At the r2SCAN level, CaInF3 in R3m shows a mean phonon frequency ⟨ω⟩ for Ca atoms of 229 cm⁻¹, a mean phonon frequency ⟨ω⟩ for In atoms of 81 cm⁻¹ and a mean phonon frequency ⟨ω⟩ for F atoms of 222 cm⁻¹. According to r2SCAN, Y2BeO4 in Pnma has a mean phonon frequency ⟨ω⟩ for Y atoms of 192 cm⁻¹, a mean phonon frequency ⟨ω⟩ for Be atoms of 709 cm⁻¹ and a mean phonon frequency ⟨ω⟩ for O atoms of 431 cm⁻¹. According to r2SCAN+U, Fe2(SeO4)3 in R-3 has a mean phonon frequency ⟨ω⟩ for Fe atoms of 239 cm⁻¹, a mean phonon frequency ⟨ω⟩ for Se atoms of 341 cm⁻¹ and a mean phonon frequency ⟨ω⟩ for O atoms of 446 cm⁻¹. According to r2SCAN, RbLaSi(CN2)4 in I-4, tetragonal has a mean phonon frequency ⟨ω⟩ for Rb atoms of 44 cm⁻¹, a mean phonon frequency ⟨ω⟩ for La atoms of 130 cm⁻¹, a mean phonon frequency ⟨ω⟩ for Si atoms of 534 cm⁻¹, a mean phonon frequency ⟨ω⟩ for C atoms of 859 cm⁻¹ and a mean phonon frequency ⟨ω⟩ for N atoms of 583 cm⁻¹. At the r2SCAN+rVV10 level, Sc2CF2 in R-3m, rhombohedral shows a mean phonon frequency ⟨ω⟩ for Sc atoms of 272 cm⁻¹, a mean phonon frequency ⟨ω⟩ for C atoms of 554 cm⁻¹ and a mean phonon frequency ⟨ω⟩ for F atoms of 278 cm⁻¹. According to r2SCAN, strontium lead oxide (Sr2PbO4) in Pbam, orthorhombic has a mean phonon frequency ⟨ω⟩ for Sr atoms of 150 cm⁻¹, a mean phonon frequency ⟨ω⟩ for Pb atoms of 129 cm⁻¹ and a mean phonon frequency ⟨ω⟩ for O atoms of 352 cm⁻¹. At the r2SCAN+rVV10 level, WOF4 in I4 shows a mean phonon frequency ⟨ω⟩ for W atoms of 197 cm⁻¹, a mean phonon frequency ⟨ω⟩ for O atoms of 511 cm⁻¹ and a mean phonon frequency ⟨ω⟩ for F atoms of 348 cm⁻¹. At the r2SCAN+U level, Mo2Si4O7(PO4)4 in P-1, triclinic shows a mean phonon frequency ⟨ω⟩ for Mo atoms of 255 cm⁻¹, a mean phonon frequency ⟨ω⟩ for Si atoms of 613 cm⁻¹, a mean phonon frequency ⟨ω⟩ for P atoms of 655 cm⁻¹ and a mean phonon frequency ⟨ω⟩ for O atoms of 525 cm⁻¹. At the r2SCAN level, titanium oxide (Ti3O) in P-31c, trigonal shows a mean phonon frequency ⟨ω⟩ for Ti atoms of 247 cm⁻¹ and a mean phonon frequency ⟨ω⟩ for O atoms of 435 cm⁻¹. At the r2SCAN level, syngenite (K2Ca(SO4)2·H2O) shows a mean phonon frequency ⟨ω⟩ for K atoms of 121 cm⁻¹, a mean phonon frequency ⟨ω⟩ for Ca atoms of 203 cm⁻¹, a mean phonon frequency ⟨ω⟩ for H atoms of 1707 cm⁻¹, a mean phonon frequency ⟨ω⟩ for S atoms of 681 cm⁻¹ and a mean phonon frequency ⟨ω⟩ for O atoms of 481 cm⁻¹. According to r2SCAN+rVV10, strontium indium arsenide (Sr3In2As4) in C2/c, monoclinic has a mean phonon frequency ⟨ω⟩ for Sr atoms of 102 cm⁻¹, a mean phonon frequency ⟨ω⟩ for In atoms of 121 cm⁻¹ and a mean phonon frequency ⟨ω⟩ for As atoms of 142 cm⁻¹. At the r2SCAN level, Cu2SiSeS2 in Imm2, orthorhombic shows a mean phonon frequency ⟨ω⟩ for Cu atoms of 117 cm⁻¹, a mean phonon frequency ⟨ω⟩ for Si atoms of 351 cm⁻¹, a mean phonon frequency ⟨ω⟩ for Se atoms of 159 cm⁻¹ and a mean phonon frequency ⟨ω⟩ for S atoms of 289 cm⁻¹. At the r2SCAN level, Na3AgO2 in Ibam shows a mean phonon frequency ⟨ω⟩ for Na atoms of 208 cm⁻¹, a mean phonon frequency ⟨ω⟩ for Ag atoms of 124 cm⁻¹ and a mean phonon frequency ⟨ω⟩ for O atoms of 332 cm⁻¹. According to r2SCAN, the Fe-Co compound Fe7Co in Im-3m, cubic has a mean phonon frequency ⟨ω⟩ for Fe atoms of 225 cm⁻¹ and a mean phonon frequency ⟨ω⟩ for Co atoms of 223 cm⁻¹. According to r2SCAN+rVV10, As2Te2S in P-1, triclinic has a mean phonon frequency ⟨ω⟩ for As atoms of 151 cm⁻¹, a mean phonon frequency ⟨ω⟩ for Te atoms of 90 cm⁻¹ and a mean phonon frequency ⟨ω⟩ for S atoms of 228 cm⁻¹. At the r2SCAN level, Be2Sn2As3P in C2, monoclinic shows a mean phonon frequency ⟨ω⟩ for Be atoms of 465 cm⁻¹, a mean phonon frequency ⟨ω⟩ for Sn atoms of 141 cm⁻¹, a mean phonon frequency ⟨ω⟩ for As atoms of 176 cm⁻¹ and a mean phonon frequency ⟨ω⟩ for P atoms of 291 cm⁻¹. At the r2SCAN level, Sr2P2S6 in P21/c shows a mean phonon frequency ⟨ω⟩ for Sr atoms of 100 cm⁻¹, a mean phonon frequency ⟨ω⟩ for P atoms of 420 cm⁻¹ and a mean phonon frequency ⟨ω⟩ for S atoms of 237 cm⁻¹. At the r2SCAN level, tetragonal As2O5 shows a mean phonon frequency ⟨ω⟩ for As atoms of 323 cm⁻¹ and a mean phonon frequency ⟨ω⟩ for O atoms of 504 cm⁻¹. At the r2SCAN level, kagome FeSn shows a mean phonon frequency ⟨ω⟩ for Fe atoms of 195 cm⁻¹ and a mean phonon frequency ⟨ω⟩ for Sn atoms of 123 cm⁻¹. According to r2SCAN+rVV10, C7H7CaNO6 in C2/c, monoclinic has a mean phonon frequency ⟨ω⟩ for Ca atoms of 223 cm⁻¹, a mean phonon frequency ⟨ω⟩ for C atoms of 905 cm⁻¹, a mean phonon frequency ⟨ω⟩ for O atoms of 450 cm⁻¹, a mean phonon frequency ⟨ω⟩ for N atoms of 716 cm⁻¹ and a mean phonon frequency ⟨ω⟩ for H atoms of 1687 cm⁻¹. According to r2SCAN, titanium manganese iridium germanide (TiMnIrGe) in F-43m, cubic has a mean phonon frequency ⟨ω⟩ for Ti atoms of 271 cm⁻¹, a mean phonon frequency ⟨ω⟩ for Mn atoms of 235 cm⁻¹, a mean phonon frequency ⟨ω⟩ for Ir atoms of 139 cm⁻¹ and a mean phonon frequency ⟨ω⟩ for Ge atoms of 194 cm⁻¹. At the r2SCAN level, Mg2ZnTeO6 in R3 shows a mean phonon frequency ⟨ω⟩ for Mg atoms of 333 cm⁻¹, a mean phonon frequency ⟨ω⟩ for Zn atoms of 165 cm⁻¹, a mean phonon frequency ⟨ω⟩ for Te atoms of 262 cm⁻¹ and a mean phonon frequency ⟨ω⟩ for O atoms of 469 cm⁻¹. At the r2SCAN level, Fe6AlGe in P4/mmm shows a mean phonon frequency ⟨ω⟩ for Fe atoms of 210 cm⁻¹, a mean phonon frequency ⟨ω⟩ for Al atoms of 311 cm⁻¹ and a mean phonon frequency ⟨ω⟩ for Ge atoms of 183 cm⁻¹. According to r2SCAN+U, aluminum vanadium oxide (Al2V2O7) in C2/c, monoclinic has a mean phonon frequency ⟨ω⟩ for Al atoms of 430 cm⁻¹, a mean phonon frequency ⟨ω⟩ for V atoms of 345 cm⁻¹ and a mean phonon frequency ⟨ω⟩ for O atoms of 464 cm⁻¹. According to r2SCAN+rVV10, barium strontium calcium selenide (Ba2SrCaSe4) in P2/m, monoclinic has a mean phonon frequency ⟨ω⟩ for Ba atoms of 91 cm⁻¹, a mean phonon frequency ⟨ω⟩ for Sr atoms of 118 cm⁻¹, a mean phonon frequency ⟨ω⟩ for Ca atoms of 152 cm⁻¹ and a mean phonon frequency ⟨ω⟩ for Se atoms of 117 cm⁻¹. According to r2SCAN, strontium rhodium oxide (Sr2RhO4) in I4_1/acd, tetragonal has a first moment of the normalized phonon density of states of 281 cm⁻¹, a Debye characteristic temperature from the first moment of the phonon spectrum of 540 K, a largest phonon band gap of 25 cm⁻¹, an E_ZPE of 52.3 meV per atom and a cv at 298 K of 0.427 J/g·K. Experiment gives it a Debye temperature of 440 K (roughly, from the low-temperature heat capacity, on a single crystal). At the r2SCAN level, sodium mercury fluoride (NaHgF3) in P2_13, cubic shows a mean phonon frequency ⟨ω⟩ for Na atoms of 203 cm⁻¹, a mean phonon frequency ⟨ω⟩ for Hg atoms of 87 cm⁻¹ and a mean phonon frequency ⟨ω⟩ for F atoms of 229 cm⁻¹. According to r2SCAN, KMoO2(AsO4) in Pnma, orthorhombic has a mean phonon frequency ⟨ω⟩ for K atoms of 123 cm⁻¹, a mean phonon frequency ⟨ω⟩ for Mo atoms of 267 cm⁻¹, a mean phonon frequency ⟨ω⟩ for As atoms of 327 cm⁻¹ and a mean phonon frequency ⟨ω⟩ for O atoms of 458 cm⁻¹. According to r2SCAN, Ca6TiO8 in Fm-3m has a mean phonon frequency ⟨ω⟩ for Ca atoms of 239 cm⁻¹, a mean phonon frequency ⟨ω⟩ for Ti atoms of 300 cm⁻¹ and a mean phonon frequency ⟨ω⟩ for O atoms of 386 cm⁻¹. According to r2SCAN, copper gallium aluminum selenide (Cu2GaAlSe4) in I-4, tetragonal has a mean phonon frequency ⟨ω⟩ for Cu atoms of 118 cm⁻¹, a mean phonon frequency ⟨ω⟩ for Ga atoms of 174 cm⁻¹, a mean phonon frequency ⟨ω⟩ for Al atoms of 308 cm⁻¹ and a mean phonon frequency ⟨ω⟩ for Se atoms of 163 cm⁻¹. According to r2SCAN, calcium platinum scandium oxide (Ca2PtScO6) in P2_1/c, monoclinic has a first moment of the normalized phonon density of states of 333 cm⁻¹, a Debye characteristic temperature from the first moment of the phonon spectrum of 638 K, a largest phonon band gap of 114 cm⁻¹, an E_ZPE of 61.9 meV per atom and a cv at 298 K of 0.475 J/g·K. According to r2SCAN, Sr3BN3 in P4/mmm, tetragonal has a mean phonon frequency ⟨ω⟩ for Sr atoms of 134 cm⁻¹, a mean phonon frequency ⟨ω⟩ for B atoms of 754 cm⁻¹ and a mean phonon frequency ⟨ω⟩ for N atoms of 424 cm⁻¹.